Calculations on tetragonal HfTi₂Zn (space group P4/mmm, #123) with GGA-PBEsol (remark: without LO-TO splitting) yield a highest Γ-point phonon frequency of 236 cm^-1.

With HSE06, we obtain for scheelite-type scandium orthovanadate ((110)-plane biaxial strain: +1%) a calculated direct band gap of 3.897 eV. When unstrained ScVO4 (I41/amd) is measured, the optical gap is 3.49 eV (77 K, lowest band of the luminescence excitation spectrum).

With BLYP, we obtain for hexagonal CInTiW (space group P6̄m2, #187) an E_form of -0.30 eV per atom.

With HSE06, we obtain for B20 AlPt ((111)-plane biaxial strain: -1.6%) a calculated band gap of 0.00 eV. Experiment gives unstrained AlPt (cubic chiral B20 (FeSi type), P213) a band gap of 0 eV (metallic, no gap).

Calculations on orthorhombic Ge₃Pb₂ (space group Imma, #74) with PET-OMAD-S (machine-learned potential) (remark: without LO-TO splitting) yield a highest Γ-point phonon frequency of 226 cm^-1.

With PET-OMAD-S (machine-learned potential), we obtain for half-Heusler BiLuPt (space group F4̄3m, #216) (remark: without LO-TO splitting) a highest Γ-point phonon frequency of 122 cm^-1.

Calculations on tetragonal NbRu₃Ti₂ (space group P4/mmm, #123) with OFR2 yield a density of electronic states g(E) within roughly 0.2 eV on either side of the Fermi level of 0.583 states/eV per atom.

Calculations on orthorhombic ordered Zr₀.₅Ti₀.₅GeO₄ (space group Immm, #71) with HSE06 yield a lowest zone-center optical phonon frequency (negative if imaginary) of 82.07 cm^-1.

Calculations on tetragonal ordered Ca₄Sn₀.₅Ge₀.₅P (space group I4/mmm, #139) (under an applied pressure of 1 GPa) with GGA-PBEsol yield a lowest zone-center optical phonon frequency (negative if imaginary) of 82.24 cm^-1.

With vdW-DF2, we obtain for Cr3MnSn2 (space group P4mm) (remark: without LO-TO splitting) a highest Γ-point phonon frequency of 286 cm^-1.

With rVV10, we obtain for Mg2HgI6 (space group C2/m) an incompressibility of 20 GPa.

Calculations on trigonal Al₂CoCuNi (space group P3m1, #156) (shear strain of +1.5% between the [0001] and [11̄00] directions) with GGA-PBEsol yield a density of electronic states g(E) within roughly 0.2 eV on either side of the Fermi level of 0.571 states/eV per atom, a strain energy per atom of 0.451 meV per atom and a shear component of the stress tensor of 0.746 GPa.

With GGA-PBEsol, we obtain for tetragonal HfSnTiZr (space group P4mm, #99) a lowest zone-center optical phonon frequency (negative if imaginary) of 129.8 cm^-1.

With optB88-vdW, we obtain for CdTiO3 (space group R3c) an E_form of -2.52 eV per atom. In the lab, CdTiO3 (α) shows a formation enthalpy of -294.42 kcal/mol (298 K).

Calculations on beta-Bi₂Pd with LAK yield an E_form of -0.03 eV per atom.

Calculations on rhombohedral AgRhS₂ (space group R3̄m, #166) with SevenNet-l3i5 (machine-learned potential) yield an arithmetic mean of the Voigt and Reuss shear moduli of 11.21 GPa, a polycrystalline Young's modulus (Hill) of 32.11 GPa, a second-order elastic constant C11 of 93.46 GPa, a second-order elastic constant C12 of 54.49 GPa, a second-order elastic constant C13 of 68.63 GPa and a second-order elastic constant C33 of 191.3 GPa.

With PBEsol+DMFT, we obtain for hcp ruthenium metal (space group P6₃/mmc, #194) (ε_[112̄0] = +3%, uniaxial) a calculated band gap of 0.00 eV. In the lab, unstrained Ru (hexagonal, P63/mmc) shows a band gap of 0 eV (a metal, no gap).

With r²SCAN, we obtain for In2AlSb3 (space group P3m1) (on the lattice of In2GaSb3) a lowest zone-center optical phonon frequency (negative if imaginary) of 25.27 cm^-1.

Calculations on monoclinic C₅V₆ (space group C2/m, #12) with r²SCAN yield a density of electronic states g(E) within roughly 0.4 eV on either side of the Fermi level of 0.464 states/eV per atom.

With PET-OMat-S (machine-learned potential), we obtain for trigonal Al₃CuPt₂ (space group P3̄m1, #164) (remark: without LO-TO splitting) a highest Γ-point phonon frequency of 280 cm^-1.

With PET-OMAD-S (machine-learned potential), we obtain for monoclinic silicon(IV) selenide (space group Cc, #9) an atomic volume of 26.8 Å³ per atom. Experiment gives SiSe2 (Ibam) a volume of 28.28 Å³/atom (diffraction).

With SCAN+rVV10, we obtain for B2 VRu (space group Pm-3m) (-1% biaxial strain in the (111) plane) a calculated band gap of 0.00 eV. As measured, unstrained VRu (CsCl type, Pm-3m) has a band gap of 0 eV (a metal, no gap).

With HSE06, we obtain for cubic Cu₃Sc (space group Fm3̄m, #225) an atomic volume of 14.5 Å³ per atom.

With LDA, we obtain for trigonal SeSnZn (space group P3m1, #156) (remark: without LO-TO splitting) a highest Γ-point phonon frequency of 161 cm^-1.

With PBE0-1/3, we obtain for monoclinic ordered PbS₀.₈Se₀.₂ (space group C2/m, #12) a calculated band gap of 1.63 eV.

With SevenNet-l3i5 (machine-learned potential), we obtain for tetragonal ordered Mg₀.₂Zn₀.₈O (space group I4̄, #82) an arithmetic mean of the Voigt and Reuss shear moduli of 39.88 GPa, a polycrystalline Young's modulus (Hill) of 108.5 GPa, a second-order elastic constant C11 of 170.8 GPa, a second-order elastic constant C12 of 99.54 GPa, a second-order elastic constant C13 of 116.0 GPa and a second-order elastic constant C33 of 154.2 GPa.

Calculations on BeHgMg2S4 (space group R3m) with B3LYP yield an atomic volume of 22.0 Å³ per atom.

With GGA-PBEsol, we obtain for monoclinic InSSe (space group P2₁/c, #14) an orientationally averaged effective hole mass (harmonic average) of 0.759 m0, an arithmetic mean of the Voigt and Reuss shear moduli of 15.07 GPa, a polycrystalline Young's modulus (Hill) of 38.73 GPa, a ν_VRH of 0.285 and a longitudinal sound velocity v_l (polycrystalline) of 3.204 km s⁻¹.

With r²SCAN, we obtain for cubic ordered V₃Al₀.₅Ga₀.₅ (space group Pm3̄, #200) (remark: doubtful) a mean NN distance of 2.453 Å.

Calculations on hexagonal ordered Ba₀.₅Ca₀.₅Se (space group P6₃/mmc, #194) with LDA yield an atomic volume of 28.8 Å³ per atom.

Calculations on tetragonal AuBa₄C₂LiO₁₀ (space group I4̄2m, #121) with r²SCAN yield a lowest zone-center optical phonon frequency (negative if imaginary) of 55.43 cm^-1, a mean clamped-ion dielectric constant of 3.519, a zero-frequency electronic refractive index (directional average) of 1.876 and a n_e − n_o of -0.049.

Calculations on trigonal F₂HfN₂O₆ (space group P3̄m1, #164) with SevenNet-l3i5+D3(BJ) (machine-learned potential) (remark: doubtful: it relaxed to a cell whose proportions differ from the given one's by over 8%) yield a lowest zone-center optical phonon frequency (negative if imaginary) of -82.76 cm^-1.